Calculations on a (11-20)-oriented Si₃CGe₂ surface [P3m1, No. 156] (thickness t = 7.3 Å) with DFT (PBEsol) yield an E_vac − EF of 4.69 eV. Calculations on HgCd₂SSe₂ [Imm2, No. 44] with DFT (PBEsol) yield a cell volume per atom of 27.2 Å^3/atom. Calculations on NaLiTaNbO6 [C2] with DFT (PBEsol) yield a Li–neighbour distance averaged over the 4 closest atoms of 2.025 Å and a Na–neighbour distance averaged over the 4 closest atoms of 2.341 Å. With PW91, we obtain for a (010)-oriented GaIn₂Sb₃ surface [Imm2, No. 44] (thickness t = 20.7 Å) a surface energy σ of 0.42 J m⁻². With DFT (PBE), we obtain for chromium at a substitutional site in Co [Fm-3m, No. 225] (site fraction 1/27) (remark: doubtful) an electronic DOS in a window of about ±0.4 eV centered on the Fermi energy of 1.148 states/eV per atom, a spin polarisation near the Fermi level of -66.65 %, a net spin magnetisation per cell of 39.8 μB and a highest spin magnetic moment among all atomic sites of 2.158 μB. Calculations on InScO3 [P3m1] with HSE06 hybrid DFT yield a calculated lowest direct band-gap energy E_dir of 3.637 eV. With rev-vdW-DF2, we obtain for a two-dimensional structure of GeSb₂S₂Te₂ [R3m, No. 160] (2 ML) (remark: doubtful) an E_vac − EF of 5.28 eV. With DFT (PBE), we obtain for a (001) film of MgCuAl2 (about 7 Å thick, with Tl for the outermost Al) an E_vac − EF of 4.10 eV. With r2SCAN meta-GGA, we obtain for a (010)-oriented GeSn₂N₄ surface [P2₁/m, No. 11] (thickness t = 5.0 Å) an E_vac − E_CBM of 5.80 eV. With DFT-LDA, we obtain for the (100) surface of GaAl2NAs2 [Imm2] (5.7 Å film) an IP of 5.29 eV. With HSE06@PBE, we obtain for a two-dimensional structure of Ga₂TeSe [R3m, No. 160] (2 ML) a calculated lowest direct band-gap energy E_dir of 1.638 eV. When GaTe0.5Se0.5 (alloy, monoclinic, C2/m) is measured, the band gap is 1.8 eV (nanostructure, photoluminescence). Calculations on a (110)-oriented chalcopyrite BeSiN₂ surface [I-42d, No. 122] (thickness t = 10.1 Å) with DFT (PBE) yield a mean nearest-neighbor separation of 1.721 Å, a distance between the top and bottom atomic planes of the slab of 8.772 Å and a smallest interatomic separation of 1.616 Å. Calculations on the (11-20) surface of ZrWN2 [P-6m2] (5.5 Å film) with DFT (PBE) (remark: doubtful: it includes the strain energy of another functional's geometry) yield a surface energy σ of 0.79 J m⁻². With r2SCAN+rVV10, we obtain for Sb substituting for Mo (site 4 of 4) in MoSSe [P3m1] (25% Sb) a calculated gap between the highest occupied and lowest unoccupied levels of 0.000 eV. Calculations on a carbon dopant on a phosphorus site in antifluorite Ir₂P (site fraction 1/8) with DFT (PBE) yield an electronic DOS in a window of about ±0.4 eV centered on the Fermi energy of 0.367 states/eV per atom. Calculations on a sheet of VSnSe4 [C2/m] (1 layer) with r2SCAN meta-GGA yield an E_vac − EF of 5.74 eV. Calculations on a (001)-oriented ZnS₂ surface [Pa-3, No. 205] (thickness t = 12.0 Å) with DFT-LDA yield an IP of 5.37 eV. With HSEsol, we obtain for a (100)-oriented rutile TiO₂ surface (thickness t = 6.9 Å) an E_vac − E_CBM of 5.25 eV. Measurements on TiO2 (rutile, P42/mnm) find an electron affinity of 4 eV (single crystal, vacuum-reduced n-type, derived using Au work function 4.9 eV, Au Schottky barrier height). With PW91, we obtain for a neutral antimony-on-gallium antisite defect (site 2 of 4) in Al₂Ga₄P₅Sb [P1, No. 1] (supercell of 24 atoms) a calculated largest Eg near the Fermi energy of 0.258 eV and a calculated gap between the highest occupied and lowest unoccupied levels of 0.000 eV. With DFT (PBEsol), we obtain for Ge13Si3 [P3m1] a cell length a of 3.977 Å and a lattice parameter c of 26.11 Å. Calculations on a neutral ruthenium-on-lutetium antisite defect in Ru₂LuSi₂ [I4/mmm, No. 139] (25-atom cell, μi = μi(pure element)) with r2SCAN meta-GGA (remark: doubtful: it includes the strain energy of another functional's geometry) yield an energy of formation of 4.41 eV. With rSCAN, we obtain for a two-dimensional structure of SiS₂ [P4₂/nmc, No. 137] (2 ML) a CBM effective mass of 0.28 mₑ. Calculations on a two-dimensional structure of MoTe₂ with r2SCAN+rVV10 yield an E_vac − E_CBM of 3.97 eV. Calculations on the (100) surface of Au3CuSn4 [C2/m] (16.1 Å film) with r2SCAN meta-GGA (remark: doubtful) yield an electronic DOS in a window of about ±0.2 eV centered on the Fermi energy of 0.421 states/eV per atom.